{"compound": "Sn2Fe5Si", "space_group": "Cmmm", "method": "vdW-DF-cx", "remark": "not the ground state", "net moment [μB/atom]": 0.20}
{"compound": "Nb4W2CoNi", "space_group": "R-3m", "method": "DFT (PBEsol)", "net moment [μB/atom]": 0.09}
{"compound": "CrFe5Al2", "space_group": "I4/mmm", "system": "+2.4% uniaxial strain along [001], other dimensions held", "method": "MS1", "net moment [μB/atom]": 0.55}
{"compound": "RuIrMnTi", "space_group": "P-43m", "method": "r2SCAN meta-GGA", "net moment [μB/atom]": 1.05}
{"compound": "CoLa2MgO6", "space_group": "R-3", "method": "SOGGA11", "net moment [μB/atom]": 0.10}
{"compound": "Co6CuAg", "space_group": "Pmm2", "system": "at 5 GPa", "method": "DFT (PBEsol)", "net moment [μB/atom]": 1.24}
{"compound": "Mn6CO2", "space_group": "P-31m", "system": "at p = 10 GPa", "method": "r2SCAN meta-GGA", "net moment [μB/atom]": 2.22}
{"compound": "Fe5RuPd4", "space_group": "Cmmm", "system": "-1% biaxial strain in the (100) plane", "method": "DFT (PBEsol)", "net moment [μB/atom]": 1.45}
{"compound": "Ag2V2TiSe6", "space_group": "P-31m", "method": "r2SCAN meta-GGA", "net moment [μB/atom]": 0.37}
{"compound": "CuCoCa2O4", "space_group": "Immm", "system": "Immm ordering, 100% unlike pairs", "method": "r2SCAN meta-GGA", "remark": "doubtful", "net moment [μB/atom]": 0.38}
{"compound": "USAs", "space_group": "P4/nmm", "method": "AM05", "net moment [μB/atom]": 0.73, "observed": "saturation moment per atom 0.39 μB (4.2 K, spontaneous moment from easy-axis magnetisation)"}
{"compound": "ZnGdSi", "space_group": "P-6m2", "method": "r2SCAN meta-GGA", "net moment [μB/atom]": 2.46}
{"compound": "Ga4Fe5Mn", "space_group": "P4/mmm", "method": "DFT-LDA", "net moment [μB/atom]": 0.38}
{"compound": "Zr3CrSe8", "space_group": "P-3m1", "method": "r²SCAN+rVV10", "net moment [μB/atom]": 0.22}
{"compound": "In2Ti6C", "space_group": "Fm-3m", "method": "r2SCAN meta-GGA", "net moment [μB/atom]": 0.61}
{"compound": "GaAlZnCoSc4", "space_group": "R3m", "method": "WC", "net moment [μB/atom]": 0.08}